{"compound": "BiNbO4", "space_group": "P-1, No. 2", "system": "substitutional H impurity at the O site (site 8 of 8), dopant: H, 3.12%", "method": "r2SCAN+SOC", "theoretical largest eigenvalue gap in the neighborhood of the Fermi level [eV]": 2.644, "theoretical HOMO-LUMO energy gap ΔEHL [eV]": 0.000, "experiment": "undoped BiNbO4 (P-1): band gap 3.36 eV (powder, diffuse reflectance)"}
{"compound": "LiLa2SbO6", "space_group": "P2_1/c, No. 14", "system": "neutral H at an interstitial site, cell size N_atoms = 40", "method": "DFT (PBEsol)", "theoretical largest eigenvalue gap in the neighborhood of the Fermi level [eV]": 2.909, "theoretical HOMO-LUMO energy gap ΔEHL [eV]": 0.283}
{"compound": "rock-salt SrO", "space_group": "Fm-3m", "system": "Se substituting for O, 1 in 16", "method": "PBEsol+D3(BJ)", "theoretical largest eigenvalue gap in the neighborhood of the Fermi level [eV]": 2.961, "theoretical HOMO-LUMO energy gap ΔEHL [eV]": 2.961, "experiment": "undoped SrO (Fm-3m): band gap 5.77 eV"}
{"compound": "Cd6S2SeTe3", "space_group": "P3m1, No. 156", "system": "neutral Te antisite on the Cd site (site 2 of 6), cell size N_atoms = 36", "method": "HSE06 hybrid DFT", "theoretical largest eigenvalue gap in the neighborhood of the Fermi level [eV]": 1.058, "theoretical HOMO-LUMO energy gap ΔEHL [eV]": 1.058}
{"compound": "Al4CO4", "space_group": "Cmc2_1, No. 36", "system": "substitutional Pt impurity at the Al site (site 1 of 3), substitution level 1/24", "method": "evGW@r2SCAN", "remark": "doubtful", "theoretical largest eigenvalue gap in the neighborhood of the Fermi level [eV]": 3.131}
{"compound": "Mg3Nb6O11", "space_group": "P-3m1", "system": "V substituting for Mg (4-fold site), 1 in 6", "method": "r2SCAN meta-GGA", "remark": "doubtful: the moment doesn't fit the electron count, so bands are partly filled on this k-mesh", "theoretical largest eigenvalue gap in the neighborhood of the Fermi level [eV]": 0.327, "theoretical HOMO-LUMO energy gap ΔEHL [eV]": 0.000}
{"compound": "Sc2TaNbO8", "space_group": "C2, No. 5", "method": "RS-DDH", "theoretical largest eigenvalue gap in the neighborhood of the Fermi level [eV]": 5.374, "theoretical HOMO-LUMO energy gap ΔEHL [eV]": 5.374}
{"compound": "In2AlAs3", "space_group": "P21", "system": "neutral As vacancy (next to 1 Al and 3 In), 48-atom cell", "method": "HSE06 hybrid DFT", "theoretical largest eigenvalue gap in the neighborhood of the Fermi level [eV]": 1.053, "theoretical HOMO-LUMO energy gap ΔEHL [eV]": 0.000}
{"compound": "Ba2VO4", "space_group": "P2_1/c, No. 14", "method": "r2SCAN+D3(BJ)-ATM", "remark": "doubtful", "theoretical largest eigenvalue gap in the neighborhood of the Fermi level [eV]": 3.215}
{"compound": "K4RuN6O12", "space_group": "R-3, No. 148", "method": "HSE06 hybrid DFT", "theoretical largest eigenvalue gap in the neighborhood of the Fermi level [eV]": 4.071, "theoretical HOMO-LUMO energy gap ΔEHL [eV]": 4.071}
{"compound": "KLiBr2", "space_group": "Cmcm, No. 63", "system": "neutral Li vacancy, cell size N_atoms = 32", "method": "DD-r2SCANH", "theoretical largest eigenvalue gap in the neighborhood of the Fermi level [eV]": 5.790, "total magnetic moment per cell [Bohr magnetons]": 1, "maximum local spin moment [Bohr magnetons]": 0.246}
{"compound": "Rb5AgAs2", "space_group": "R-3m, No. 166", "system": "substitutional Sn impurity at the As site, substitution level 1/8", "method": "HSE06 hybrid DFT", "remark": "doubtful", "theoretical largest eigenvalue gap in the neighborhood of the Fermi level [eV]": 0.508, "theoretical HOMO-LUMO energy gap ΔEHL [eV]": 0.508}
{"compound": "chalcopyrite ZnSnAs2", "space_group": "I-42d, No. 122", "system": "substitutional Cd impurity at the Zn site, substitution level 1/8", "method": "GW (G0W0@HSE06)", "theoretical largest eigenvalue gap in the neighborhood of the Fermi level [eV]": 0.599, "theoretical HOMO-LUMO energy gap ΔEHL [eV]": 0.599, "experiment": "undoped ZnSnAs2 (I-42d): band gap 0.7 eV (polycrystal, thermal gap from Arrhenius slope of high-temperature conductivity)"}
{"compound": "Ge3STe2", "space_group": "P1, No. 1", "method": "mBEEF", "theoretical largest eigenvalue gap in the neighborhood of the Fermi level [eV]": 0.548, "theoretical HOMO-LUMO energy gap ΔEHL [eV]": 0.548}
{"compound": "HMnNiO3", "space_group": "Cmc21", "system": "neutral Ni vacancy, 24-atom cell", "method": "r2SCAN+rVV10", "theoretical largest eigenvalue gap in the neighborhood of the Fermi level [eV]": 0.707, "theoretical HOMO-LUMO energy gap ΔEHL [eV]": 0.000}
{"compound": "Ca3MnNiO6", "space_group": "R-3c, No. 167", "system": "substitutional Zn impurity at the Mn site, substitution level 1/4", "method": "DD-PBE0", "remark": "not the ground state", "theoretical largest eigenvalue gap in the neighborhood of the Fermi level [eV]": 2.710, "theoretical HOMO-LUMO energy gap ΔEHL [eV]": 0.804, "total magnetic moment per cell [Bohr magnetons]": 19, "maximum local spin moment [Bohr magnetons]": 2.634}
{"compound": "TiPtS2Se2", "space_group": "Pm, No. 6", "system": "neutral Pt antisite on the Se site (next to 1 Pt and 2 Ti), cell size N_atoms = 24", "method": "rev-vdW-DF2", "theoretical largest eigenvalue gap in the neighborhood of the Fermi level [eV]": 0.534, "theoretical HOMO-LUMO energy gap ΔEHL [eV]": 0.534}
{"compound": "HfTi2VO8", "space_group": "Cm, No. 8", "method": "DFT (PBEsol)", "remark": "doubtful", "theoretical largest eigenvalue gap in the neighborhood of the Fermi level [eV]": 2.229}
{"compound": "Al4N3P", "space_group": "Pm, No. 6", "system": "neutral F at an interstitial site, cell size N_atoms = 32", "method": "HSE06 hybrid DFT", "remark": "doubtful", "theoretical largest eigenvalue gap in the neighborhood of the Fermi level [eV]": 1.384, "total magnetic moment per cell [Bohr magnetons]": 0.000, "maximum local spin moment [Bohr magnetons]": 0.000}
{"compound": "Ag2CdGeS4", "space_group": "Pna21", "system": "Sn substituting for Ge, 1 in 4", "method": "DD-RSH-CAM", "theoretical largest eigenvalue gap in the neighborhood of the Fermi level [eV]": 2.270, "theoretical HOMO-LUMO energy gap ΔEHL [eV]": 2.270, "experiment": "undoped Ag2CdGeS4 (orthorhombic, Pna2_1, Pna21): band gap 2.32 eV"}
{"compound": "Al4NP2As", "space_group": "Pmm2", "method": "DD-r2SCANH", "theoretical largest eigenvalue gap in the neighborhood of the Fermi level [eV]": 1.743, "theoretical HOMO-LUMO energy gap ΔEHL [eV]": 1.743}
{"compound": "Ag2AlAsS4", "space_group": "P1", "system": "P substituting for As, 1 in 4", "method": "HSE06 hybrid DFT", "remark": "doubtful: the cells may differ in a second way, such as a distortion that only some of them made, so their differences needn't come from the stated change", "theoretical largest eigenvalue gap in the neighborhood of the Fermi level [eV]": 2.118, "theoretical HOMO-LUMO energy gap ΔEHL [eV]": 2.118}
{"compound": "BeCd3S4", "space_group": "I-42m, No. 121", "system": "substitutional Br impurity at the S site, dopant: Br, 25%", "method": "PBEsol+D3(BJ)", "remark": "doubtful", "theoretical largest eigenvalue gap in the neighborhood of the Fermi level [eV]": 0.317}
{"compound": "Ag2ZnSnS4", "space_group": "I-42m", "method": "HSE06 hybrid DFT", "theoretical largest eigenvalue gap in the neighborhood of the Fermi level [eV]": 1.355, "theoretical HOMO-LUMO energy gap ΔEHL [eV]": 1.355}
{"compound": "SiO2", "space_group": "Pnnm, No. 58", "system": "substitutional Ge impurity at the Si site, substitution level 1/16", "method": "PBE0", "theoretical largest eigenvalue gap in the neighborhood of the Fermi level [eV]": 7.969, "theoretical HOMO-LUMO energy gap ΔEHL [eV]": 7.969, "experiment": "undoped SiO2 (phase not stated): band gap 9.0 eV (300 K)"}
{"compound": "2H-CuAlO2", "system": "substitutional Br impurity at the O site, substitution level 1/16", "method": "DD-r2SCANH", "remark": "doubtful: the k-mesh, or the interpolation on it, may be too coarse", "theoretical largest eigenvalue gap in the neighborhood of the Fermi level [eV]": 1.811, "total magnetic moment per cell [Bohr magnetons]": 0.500, "maximum local spin moment [Bohr magnetons]": 0.136}
{"compound": "Mg4SSe3", "space_group": "Pmn2_1, No. 31", "system": "substitutional As impurity at the S site, substitution level 1/8", "method": "HISS", "theoretical largest eigenvalue gap in the neighborhood of the Fermi level [eV]": 1.892, "theoretical HOMO-LUMO energy gap ΔEHL [eV]": 1.793, "total magnetic moment per cell [Bohr magnetons]": 1, "maximum local spin moment [Bohr magnetons]": 0.445}
{"compound": "Ga6P3AsSb2", "space_group": "P3m1, No. 156", "method": "HSE06 hybrid DFT", "theoretical largest eigenvalue gap in the neighborhood of the Fermi level [eV]": 0.288, "theoretical HOMO-LUMO energy gap ΔEHL [eV]": 0.288}
{"compound": "Cs8LiNi11S16", "space_group": "Amm2, No. 38", "method": "HSE06 hybrid DFT", "theoretical largest eigenvalue gap in the neighborhood of the Fermi level [eV]": 1.807, "theoretical HOMO-LUMO energy gap ΔEHL [eV]": 0.000}
{"compound": "HgZn2Se3", "space_group": "P3m1", "method": "HSE06 hybrid DFT", "theoretical largest eigenvalue gap in the neighborhood of the Fermi level [eV]": 0.797, "theoretical HOMO-LUMO energy gap ΔEHL [eV]": 0.797}
{"compound": "chalcopyrite CdGeAs2", "system": "substitutional C impurity at the Ge site, substitution level 1/8", "method": "WC", "remark": "doubtful: the k-points may have missed a band edge, or a crossing of bands", "theoretical largest eigenvalue gap in the neighborhood of the Fermi level [eV]": 0.240, "theoretical HOMO-LUMO energy gap ΔEHL [eV]": 0.240, "experiment": "undoped CdGeAs2 (I-42d): band gap 0.53 eV"}
{"compound": "Cd3HgZn4S8", "space_group": "Pm, No. 6", "system": "substitutional Au impurity at the Zn site (site 1 of 4), substitution level 1/8", "method": "HSE06 hybrid DFT", "remark": "doubtful", "theoretical largest eigenvalue gap in the neighborhood of the Fermi level [eV]": 1.154, "total magnetic moment per cell [Bohr magnetons]": 1, "maximum local spin moment [Bohr magnetons]": 0.243}